According to PBEsol, Bi substituting for Se (next to 1 Hf and 2 Ti) in HfTiS2Se2 in Pm (1 in 8) has an average DOS within approximately ±0.4 eV of the Fermi level of 0.415 states/eV per atom. At the PBE level, a neutral cobalt antisite on the iron site in Co2FeMoP2 in P-62m (36-atom cell) shows an average DOS within approximately ±0.4 eV of the Fermi level of 0.762 states/eV per atom, a spin polarisation near the Fermi level of -23.43 %, a net spin magnetisation per cell of 15.68 μB and a highest spin magnetic moment among all atomic sites of 1.923 μB. According to PBE, a (11-20)-oriented surface of CdIMnP in P3m1 (5.9 Å film) (remark: doubtful: the cells may differ in a second way, such as a distortion that only some of them made, so their differences needn't come from the stated change) has a surface energy γ of 0.12 J/m2. At the LDA level, a (11-20)-oriented surface of wurtzite aluminum nitride in P6_3mc (6.3 Å film) shows an ionization energy of 6.13 eV. In experiments on AlN (P63mc), the ionisation energy is 9.5 eV (air-exposed epitaxial film, unchanged after sputter and anneal, synchrotron ARUPS). At the PBEsol level, Hf2O8TiV in Cmm2 shows a lattice constant a of 6.617 Å, a lattice parameter b of 6.635 Å and a length of lattice vector c of 6.109 Å. According to HSE06, rocksalt nickel(II) oxide (remark: not the ground state) has a highest spin magnetic moment among all atomic sites of 1.731 μB. In the lab, it shows an ordered moment of 2 μB (rock salt, for Ni). At the PW91 level, a (11-20)-oriented surface of AsCaSbZn2 in P3m1 (8.5 Å film) (remark: doubtful: it includes the strain energy of another functional's geometry) shows a surface energy γ of 0.46 J/m2. According to SevenNet-l3i5 (machine-learned potential), Co3S2Sn2 in R-3m has a volume per atom of 15.8 A^3/atom. As measured, it has a volume of 15.54 Å³/atom (diffraction). According to PBE, a neutral titanium vacancy defect in Mo3N4Ti in P-6m2 (under +1.5% of biaxial strain in the (0001) plane, 32-atom cell, from the pure elements) has an E_f of 3.01 eV. At the PBEsol level, CN4Nb3Ta2 in I4/mmm shows a C44 of 100.4 GPa. At the PBE level, MoN4TaW2 in P3m1 shows an average DOS within approximately ±0.4 eV of the Fermi level of 0.352 states/eV per atom. According to PBE, a (10-10)-oriented surface of NiAs-type chromium monotelluride (7.0 Å film) (remark: doubtful: it includes the strain energy of another functional's geometry) has a surface energy γ of 0.37 J/m2.